DFT results

Experimentally, SrAl2O4 (P21) has an optical gap of 6.5 eV (onset of fundamental absorption in VUV spectra). Within PBE0, SrAl2O4 (strontium monoaluminate) (No. 11) is found to have a calculated Eg of 7.18 eV. Experiment gives GeAs (monoclinic layered, C2/m) a band gap of 0.8 eV (single crystal, 77 K, scanning tunnelling spectroscopy). GeAs (germanium monoarsenide) (No. 12) was studied in HSE06 hybrid DFT, where its calculated Eg equals 1.73 eV.